Calculated properties

* chalcopyrite magnesium silicon phosphide (I-42d): r2SCANh calculated bandgap 2.1 eV [expt.: band gap 2.03 eV (chalcopyrite, 298 K, pseudodirect, E perpendicular to c, photoconductivity)]
* zincblende copper(I) bromide: r2SCAN+D4 elastic tensor component C33 60.0 GPa, elastic tensor component C44 16.5 GPa, elastic tensor component C66 16.5 GPa [expt.: C44 14.7 GPa]
* cubic ceria: PET-OMat (a learned potential that was trained on PBE), at its own relaxed structure and not DFT's volume 14 Å3/atom [expt.: volume 13.18 Å³/atom (298 K, diffraction)]
* scheelite-type sodium periodate: PBE+D3 (remark: of the electrons alone, at long wavelengths) optical index n 1.80, Δn 0.0600 [expt.: refractive index 1.743 (H0_4, tetragonal, at 589 nm, along c)]
* orthorhombic LaInO3 (Pnma): r²SCAN heat of formation -2.8 eV atom⁻¹
* Bi4Ge3O12 (I-43d): optB88-vdW effective isotropic shear modulus μ 42.4 GPa, isotropic Young's modulus 102 GPa, Poisson's ratio of a randomly oriented polycrystal 0.205, elastic tensor component C11 119 GPa, elastic tensor component C12 27.2 GPa, elastic tensor component C13 27.2 GPa [expt.: C11 115.8 GPa (single crystal, 298 K), C12 27 GPa (single crystal, 298 K)]
* cubic perovskite CsCaCl3 (Pm-3m): r2SCAN+D3 cell parameter a 5.377 Å [expt.: a = 5.399 Å (cubic perovskite, 260 K, neutron powder diffraction)]
* hexagonal CrH (P63/mmc): BLYP cell parameter a 2.704 Å, cell parameter along the c axis 4.399 Å [expt.: a = 2.727 Å (hcp)]
* NaVSi2O6 (C2/c): r2SCANh effective isotropic shear modulus μ 77.4 GPa, isotropic Young's modulus 194 GPa, Poisson's ratio of a randomly oriented polycrystal 0.250, elastic tensor component C11 234 GPa, elastic tensor component C12 95.9 GPa, elastic tensor component C13 56.5 GPa
* danburite (CaSi2B2O8): B3LYP heat of formation -3.0 eV atom⁻¹
* A15 Nb3Au: revPBE+D3 volume 17 Å3/atom [expt.: volume 17.56 Å³/atom (diffraction)]
* lithium magnesium phosphate (Pnma): HSE06+D3 static dielectric constant 7 [expt.: static permittivity 6.4 (ceramic, sintered at 950 °C)]
* γ-copper(I) iodide (F-43m): revPBE+D3 (remark: of the electrons alone, at long wavelengths) optical index n 2.52, Δn 0.000 [expt.: refractive index 2.346 (cubic, at 589 nm)]
* Tl2Hg3S4 (C2/c): vdW-DF3-opt2 heat of formation -0.2 eV atom⁻¹
* zincblende cadmium selenide: HSE06 heat of formation -0.8 eV atom⁻¹ [expt.: CdSe (hexagonal, P63mc): formation enthalpy -136 kJ/mol]
* Ti2InC (P63/mmc): SCAN heat of formation -0.8 eV atom⁻¹
* Rb(H2SeO3)(HSeO3) (P212121): rVV10 cell parameter a 5.926 Å, cell parameter along the b axis 6.246 Å, cell parameter along the c axis 17.797 Å [expt.: a = 5.919, b = 6.252, c = 17.951 Å (diffraction, on the paper's own axes)]
* half-Heusler TiCoSb (F-43m): RPBE net magnetic moment μ 0.0 μ_B/atom
* clinopyroxene calcium magnesium metasilicate: LDA incompressibility 121 GPa [expt.: bulk modulus 111.2 GPa (diopside)]
* alpha-Al2O3 (R-3c): HSEsol incompressibility 266 GPa [expt.: bulk modulus 250 GPa (corundum)]
* spinel-type potassium tetracyanozincate: HSE06+D3 heat of formation -0.1 eV atom⁻¹ [expt.: formation enthalpy -100 kJ/mol (298 K)]
* D024 ZrPd3: rVV10 heat of formation -0.8 eV atom⁻¹ [expt.: formation enthalpy -338 kJ/mol]
* PrNi5 (P6/mmm): BEEF-vdW heat of formation -0.3 eV atom⁻¹ [expt.: formation enthalpy -160.6 kJ/mol (CaCu5 type)]
* BaSn5 (P6/mmm): r2SCAN+rVV10 heat of formation -0.3 eV atom⁻¹
* sodium trititanate (P21/m): HSE06 volume 12 Å3/atom [expt.: volume 12.16 Å³/atom (diffraction)]
* cubic thallium manganese chloride: RPBE effective isotropic shear modulus μ 13.0 GPa, isotropic Young's modulus 33.7 GPa, Poisson's ratio of a randomly oriented polycrystal 0.293, elastic tensor component C11 42.3 GPa, elastic tensor component C12 19.5 GPa, elastic tensor component C13 19.5 GPa
* Sr2SnS3F2 (Pnma): vdW-DF3-opt2 volume 21 Å3/atom [expt.: volume 20.79 Å³/atom (diffraction)]
* ScRh3 (Pm-3m): AM05 volume 14 Å3/atom [expt.: volume 14.81 Å³/atom (diffraction)]
* 9R-barium ruthenate: rev-vdW-DF2 cell parameter a 5.736 Å, cell parameter along the c axis 21.643 Å [expt.: a = 5.75, c = 21.6 Å (9R, ceramic)]
* TmZn (Pm-3m): optB86b-vdW heat of formation -0.4 eV atom⁻¹
* La10OSe14 (I41/acd): rVV10 volume 28 Å3/atom [expt.: volume 26.70 Å³/atom (293 K, diffraction)]
* chalcopyrite cadmium silicon arsenide: PBE0 calculated smallest direct gap 2.04 eV [expt.: band gap 1.55 eV (chalcopyrite, at Γ)]